First-principles data

(101)-oriented tetragonal AgHg2AlSe4 surface (I-42m) by r²SCAN+rVV10 (remark: perhaps lowered by a distortion) -> surface energy 0.35 J/m²
monoclinic KLiBeO2 (C2/c) by r²SCAN -> formation energy -2.19 eV per atom
monoclinic Mg2WO5 (C2/c) by r²SCAN -> magnetic moment 0.00 μB per atom
(311)-oriented cubic Th2OsSn surface (Fm-3m) by r²SCAN+rVV10 (remark: perhaps lowered by a distortion) -> surface energy 0.44 J/m²
orthorhombic Zn3V2O8 (Cmce) by HSE06 -> calculated band gap 4.33 eV; vs measured: band gap = 2.96 eV (powder, UV-vis absorption edge with integrating sphere)
monoclinic C4N4S3 (P21/m) by r²SCAN+rVV10 -> magnetic moment 0.00 μB per atom
K4Na2TeO6 (P21/c) by diffusion Monte Carlo on cohesion (with LDA's fixed nodes) -> cohesive energy by diffusion Monte Carlo 3.42 eV per atom
(111)-oriented tetragonal MnAl3 surface (P42/mnm) by r²SCAN -> surface energy 1.52 J/m²
tetragonal LiSrN (P42/mmc) by r²SCAN -> volume 18.0 Å³ per atom
(110)-oriented bct Fe3B surface by r²SCAN -> work function 4.23 eV
tetragonal MgHgZn2S4 (I-42m) by HSE06 -> calculated band gap 2.69 eV
MnCoP2 (Pmc21) by r²SCAN -> largest atomic moment 1.79 μB, magnetisation 0.00 T, size of the spin polarisation at Fermi level 0.00 %, lead of parallel spins over the best other order -6 meV per magnetic atom
trigonal Ti9C2N4 (P-3c1) by the RPA on the bulk modulus (on r²SCAN's orbitals) -> bulk modulus by the RPA 224 GPa
(023)-oriented orthorhombic Zr5Rh surface (Cmcm) by r²SCAN (remark: perhaps lowered by a distortion) -> surface energy 1.74 J/m²
tetragonal BaZrN2 (P4/nmm) by r²SCAN -> formation energy -1.53 eV per atom
stannite Cu2BeSnS4 by HSE06 -> calculated least direct gap 1.17 eV
Nb4GaC2 (P63/mmc), (10-10) surface by r²SCAN -> work function 4.18 eV
ReO3-type ScF3 by r²SCAN+rVV10 -> density 2.60 g/cm³, energy above competing phases 9 meV/atom, cohesive energy 5.99 eV/atom; vs measured: density = 2.5 g/cm³, cohesive energy = 5.86 eV per atom (heats of formation)
Ag2Au2In (C2/c) by r²SCAN -> formation energy -0.13 eV per atom
cubic In3AlSb4 (P-43m) by r²SCAN+rVV10 -> bulk modulus 49 GPa
orthorhombic CoInGe (Pnma) by r²SCAN -> volume 16.3 Å³ per atom
hexagonal P (P63/mmc) by r²SCAN -> density 1.93 g/cm³, energy above competing phases 66 meV/atom, cohesive energy 3.34 eV/atom; vs measured: P (P4 molecular solid): density = 1.82 g/cm³ (298 K); P (phase not stated): cohesive energy = 331 kJ/mol (atomization enthalpy at 0 K)
Mn5O8 (C2/m) by PBEsol+DMFT at 600 K -> magnetic ions' share of the states at the poorer edge of the gap by DMFT, taken as 0 if there is no gap or a wide band sets it 55 %, mean lasting moment of the Mn atoms by DMFT 3.69 μB
HgMoO4 (C2/c) by r²SCAN+U -> density 7.25 g/cm³, energy above competing phases -61 meV/atom
monoclinic Ga2Se3 by HSE06 -> calculated least direct gap 2.10 eV, density 4.90 g/cm³, energy above competing phases -16 meV/atom; vs measured: band gap = 1.98 eV (β, 300 K, electrical)
Si2BP (I-42d) by a photovoltaic cell's simulation (drift-diffusion, with HSE06's gap and AMSET on r²SCAN's bands) -> cell efficiency under the lamp 0 %
(10-13)-oriented hexagonal V2GaN surface (P63/mmc) by r²SCAN -> surface energy 1.98 J/m²
TiV2O7 (Pa-3) by r²SCANh -> formation energy -2.77 eV per atom
Na2SiTeO6 (R3) by AFQMC on cohesion (against r²SCAN) -> correction by AFQMC to the cohesive energy -0.01 eV per atom
LiNbO3-type FeInO3 (R3c) by r²SCAN+U -> density 6.40 g/cm³, energy above competing phases 35 meV/atom
skutterudite CoAs3 (Im-3) by r²SCAN+rVV10 -> magnetic moment 0.00 μB per atom
cubic Cu6ZnSi (Fm-3m) by r²SCAN -> shear modulus 39 GPa, Young's modulus 108 GPa